{"formula": "arsenopyrite-type RuSbS", "case": "+1.5% strain along [010], no Poisson relaxation", "xc": "HSE06@PBE", "calculated E_gap [eV]": 1.61}
{"formula": "monoclinic TaBiBa2O6", "xc": "DFT (PBE)", "E_form [eV atom⁻¹]": -2.57}
{"formula": "alpha-PbO2-type germanium(IV) oxide", "xc": "rigid-ion Morse (force field)", "atomic volume [Å³/atom]": 9.3, "experiment": "GeO2 (P42/mnm): volume 9.20 Å³/atom (diffraction)"}
{"formula": "MoIrO5", "sg": "Amm2", "case": "(001) biaxial strain, ε_∥ = +1.6%, ε_⊥ = 0", "xc": "DFT (PBEsol)", "total energy per atom referenced to zero strain [meV/atom]": 11.21, "mean in-plane stress σ_∥ (positive = tensile) [GPa]": 8.746}
{"formula": "CrPS4 (chromium phosphorus tetrasulfide)", "sg": "C2/m", "case": "nonmagnetic calculation", "xc": "rev-vdW-DF2", "crystallographic density D_x [g/cm³]": 3.361, "avg. NN distance r_NN [Å]": 2.228, "experiment": "CrPS4 (C2): density 2.88 g/cm³ (directly measured density)"}
{"formula": "TiMo3N2", "sg": "Imm2", "case": "+2.25% shear strain between [010] and [100]", "xc": "PET-MAD-S 1.6 (machine-learned potential)", "total energy per atom referenced to zero strain [meV/atom]": 2.436, "τ [GPa]": 2.937}
{"formula": "In2KCAs", "sg": "P4mm", "xc": "PET-OMat-S (machine-learned potential)", "lowest zone-centre optic mode frequency (negative when imaginary) [1/cm]": 60.90}
{"formula": "GaP (gallium monophosphide)", "sg": "P63mc", "case": "cell parameters taken from InP", "xc": "GFN1-xTB (tight binding)", "remark": "without LO-TO splitting", "highest-frequency Γ mode without LO–TO splitting [1/cm]": 243, "experiment": "unstrained GaP (F-43m): highest zone-centre phonon 366 cm⁻¹ (300 K, infrared reflectivity)"}
{"formula": "delta-SnAu", "sg": "P63/mmc", "case": "+3% [0001]/[11-20] shear strain", "xc": "DFT (PBE)", "density of states within about 0.2 eV of the Fermi energy [states/eV per atom]": 0.337, "mean Fermi speed [10⁵ m/s]": 11.40, "total energy per atom referenced to zero strain [meV/atom]": 1.462, "τ [GPa]": 0.702}
{"formula": "TaTiSr2O6", "sg": "P4/mmm", "xc": "DFT (PBE)", "length of lattice vector a [Å]": 4.010, "unit cell dimension c [Å]": 8.033, "crystallographic density D_x [g/cm³]": 6.428, "avg. NN distance r_NN [Å]": 2.148}
{"formula": "C (carbon)", "sg": "Fmmm", "case": "under uniaxial strain of +2% in the [100] direction", "xc": "rev-vdW-DF2", "atomic volume [Å³/atom]": 8.9, "experiment": "unstrained C (Fmmm): volume 8.74 Å³/atom (diffraction)"}
{"formula": "CuInO2 (copper indium oxide)", "sg": "P4mm", "case": "P = 8 GPa", "xc": "LAK", "density of states within about 0.2 eV of the Fermi energy [states/eV per atom]": 0.261, "mean Fermi speed [10⁵ m/s]": 6.239}